Simulation summary

Task: estimate the PBEsol result for Rb₅CuSbAs (R3m) (at the lattice parameters of Cs₅CuSbAs).
Answer: computed energy band gap 0.32 eV

Q: What does mBEEF give for antiperovskite Na₃SeH?
A: The computed energy band gap is 3.91 eV.

Q: What does HSE06 give for TiCo2Al2 (I4/mmm) (remark: doubtful: it relaxed to a cell whose proportions differ from the given one's by over 8%)?
A: The V/N is 13.9 Å³ per atom.

Task: estimate the PET-MAD-S 1.6 (machine-learned potential) result for iron monosilicide (FeSi) (Pm-3m) (+2% biaxial strain parallel to (001)).
Answer: E_strain 11.19 meV atom⁻¹ and ⟨σ_∥⟩ (tension positive) 8.489 GPa

Q: What does r2SCAN give for Ti₃NbC₂N₂ (P4mm) (remark: doubtful)?
A: The bulk resistivity at room temperature is 28.1 micro-ohm cm.

Q: What does HSE06 give for In₂AlNSb₂ (P3m1) (at 4 GPa)?
A: The density of electronic states g(E) within roughly 0.2 eV on either side of the Fermi level is 0.106 states/eV per atom.

Task: estimate the PBEsol+DMFT result for GdCuMnGe2 (I-4m2) (-3.6% biaxial strain in the (100) plane).
Answer: maximum dynamically screened moment of a d shell in the paramagnetic state 2.743 Bohr magnetons and largest instantaneous d-shell moment m_inst 3.079 Bohr magnetons

Q: What does SevenNet-0 (machine-learned potential) give for hexagonal Fe₃Sn (+5.4% shear, axes [11-20] and [0001])?
A: The lowest zone-center optical phonon frequency (negative if imaginary) is 69.54 cm^-1.

Task: estimate the PBEsol result for Na₂AgPO₄ (I-42m).
Answer: lowest zone-center optical phonon frequency (negative if imaginary) 57.78 cm^-1, direction-averaged optical dielectric constant 2.957, κ_l,avg (300 K) 1.685 W/m·K, in-plane (⊥ c) lattice thermal conductivity at room temperature 1.802 W/m·K, lattice thermal conductivity κ_L along c at room temperature 1.451 W/m·K and mean κ_lat of the monoisotopic crystal at room temperature 1.685 W/m·K

Task: estimate the r2SCAN result for MnCo₂In₃ (Cmmm).
Answer: ρ 7.766 g/cm3, ⟨d_NN⟩ 2.664 Å, a 5.360 Å, lattice parameter b 9.052 Å, cell length c 4.559 Å and mean bond length between the In site and its 6 nearest neighbours 2.712 Å

Task: estimate the optB88-vdW result for Zn3Cd (Pm-3m) (remark: doubtful).
Answer: mean Fermi velocity ⟨v_F⟩ 13.22 10⁵ m/s

Q: What does HSE06 give for lithium strontium orthosilicate (Li₂SrSiO₄) (I-42m)?
A: The a is 5.161 Å, the cell length c is 6.702 Å, the ρ is 3.601 g/cm3 and the ⟨d_NN⟩ is 1.844 Å.

Q: What does PBEsol give for SiGe₂S₆ (Fdd2) (remark: without LO-TO splitting)?
A: The ω_max(Γ) is 537 cm^-1.

Task: estimate the LDA result for Mg6LaSc (P4/mmm).
Answer: V/N 23.0 Å³ per atom

Task: estimate the PBEsol result for vanadium monophosphide (VP) (I4₁md).
Answer: ΔE relative to the NiAs-type structure -13.07 meV atom⁻¹

Q: What does PBEsol give for InGa₂AsSb₂ (Cm)?
A: The θ_D from the mean sound velocity is 246.8 K.

Q: What does rVV10 give for zinc(II) selenide (ZnSe) (P6₂22)?
A: The formation energy is -0.53 eV/atom.
Measurements on ZnSe (F-43m) find a formation enthalpy of -163 kJ/mol (298 K).

Q: What does HSE06 give for tungsten diboride (WB₂) (Pmmn)?
A: The V/N is 9.4 Å³ per atom.
When WB2 (P6/mmm) is measured, the volume is 8.03 Å³/atom (diffraction).

Task: estimate the r2SCAN result for Ba₂InO₃F (P4/nmm) (-1% biaxial strain parallel to (001)) (remark: without LO-TO splitting).
Answer: ω_max(Γ) 611 cm^-1

Task: estimate the rev-vdW-DF2 result for Rh2InSn3 (Fmm2).
Answer: computed energy band gap 0.00 eV

Task: estimate the LDA result for Rb2BiIO6 (Fm-3m).
Answer: lowest zone-center optical phonon frequency (negative if imaginary) -31.45 cm^-1

Q: What does DD-PBE0 give for half-Heusler HfPtGe (uniaxial strain ∥ [001]: +1.2%)?
A: The computed minimum direct band gap is 1.508 eV.

Task: estimate the SOGGA11 result for SrSiSn₃ (Fmm2) (remark: doubtful).
Answer: density of electronic states g(E) within roughly 0.2 eV on either side of the Fermi level 0.385 states/eV per atom

Task: estimate the BEEF-vdW result for LiKMoO₄ (I-4).
Answer: electron band mass 2.99 m_0

Task: estimate the SCAN result for MgCd3S3Se (P3m1) (at 1 GPa).
Answer: V/N 25.0 Å³ per atom

Q: What does MS-PBEl give for VFeSb (P6₃/mmc) (uniaxial strain ∥ [1-100]: -1.5%)?
A: The density of electronic states g(E) within roughly 0.2 eV on either side of the Fermi level is 0.672 states/eV per atom.

Q: What does LDA give for ZrGaZn2 (I4/mmm)?
A: The V/N is 15.9 Å³ per atom.

Q: What does LDA (VWN) give for MgAg2Cu (I4/mmm) (-1.2% biaxial strain in the (110) plane)?
A: The density of electronic states g(E) within roughly 0.2 eV on either side of the Fermi level is 0.296 states/eV per atom and the mean Fermi velocity ⟨v_F⟩ is 12.07 10⁵ m/s.

Q: What does TM give for Pt4Sn (I4/m)?
A: The density of electronic states g(E) within roughly 0.2 eV on either side of the Fermi level is 0.725 states/eV per atom.

Q: What does PET-OMat-S (machine-learned potential) give for cubic double perovskite strontium aluminum tantalate (uniaxial strain ∥ [001]: -2.4%)?
A: The E_strain is 5.449 meV atom⁻¹ and the σ_uniaxial (tensile > 0) is -6.176 GPa.

Task: estimate the r2SCAN result for ScCu4Sn (F-43m).
Answer: density of electronic states g(E) within roughly 0.4 eV on either side of the Fermi level 0.565 states/eV per atom

Q: What does PBEsol+D3 give for Rb₄PbP₂ (R-3m)?
A: The computed energy band gap is 0.00 eV.